Compound, Space group, System, Method, Remark, Result, expt.
tetragonal double perovskite Sr₂GaSbO₆, -, -, DFT (r2SCAN), -, computed E_gap 2.25 eV, "band gap = 3.52 eV (powder, 295 K, diffuse reflectance)"
MgTi₃, Pm3̄m, -, DFT (r2SCAN), -, bulk modulus 83 GPa, -
Tl₂Cu₂SnTe₄, Fmm2, -, r2SCAN+rVV10, -, magnetic moment per atom 0.00 Bohr magnetons per atom, -
PrAgAl2, R-3m, -, DFT (r2SCAN), -, atomic volume 20.7 Å³ per atom, -
double perovskite barium zinc tungstate, -, -, hybrid DFT (HSE06), -, computed E_g^dir 4.64 eV; D_calc 7.69 g/cc; signed distance to the hull of all other phases (positive above) -4 meV atom⁻¹, -
(101̄2) ScMoSi surface, P6̄2m, -, DFT (r2SCAN), -, electron work function 3.50 eV, -
(111) Li₂CdIn surface, F4̄3m, -, "BEEF-vdW, on RPBE's structures", -, COOH adsorption energy (BEEF-vdW) -1.38 eV; BEEF-vdW adsorption energy of COOH relative to that of HCOO 1.50 eV; HCOO adsorption energy (BEEF-vdW) -2.88 eV, -
palladium silicide, P6̄2m, beryllium interstitial defect (Beᵢ), DFT (r2SCAN), -, relaxation volume Ω_rel of an interstitial beryllium atom 9.7 Å3; change in total magnetization of the cell upon insertion of one Be atom 0.00 Bohr magnetons, -
CsGdZnTe3, Cmcm, -, r2SCAN+rVV10, -, D_calc 5.65 g/cc; signed distance to the hull of all other phases (positive above) -19 meV atom⁻¹; E_coh 3.66 eV atom⁻¹, "density = 5.679 g/cm³ (orthorhombic, 153 K, calculated from X-ray cell)"
(010) Sn₃S surface, Pmm2, -, DFT (r2SCAN), "on the SnS side of (010), next to Sn", dissociation barrier of adsorbed CO₂ (r2SCAN) 1.69 eV; energy barrier for dissociating gaseous CO₂ on the surface (r²SCAN) 1.536 eV; energy of the CO₂ dissociation transition state with the r2SCAN functional 1.54 eV, -
Zn₁₅PtO₁₆, Cm, -, DFT (r2SCAN), -, formation energy from the elements -1.47 eV atom⁻¹, -
silicon triboride, Imma, -, TASK, -, computed offset of the lowest direct gap above the band gap from the TASK meta-GGA 0.04 eV, -
caesium zirconate, Cmcm, "neutral oxygen vacancy defect (v_O), at the O-rich extreme", DFT (r2SCAN), -, energy of formation 5.96 eV, -
Ca3V2O7, Cmc21, -, "r2SCAN+U, with HSE06's ε∞", -, highest Γ-point phonon frequency including LO–TO splitting 784 cm^-1, -
(107) Co₂Be surface, I4/mmm, -, DFT (r2SCAN), -, γ_surf 2.73 J m⁻², -
(303̄1) ZrTi₃ surface, P6₃/mmc, -, DFT (r2SCAN), -, electron work function 3.79 eV, -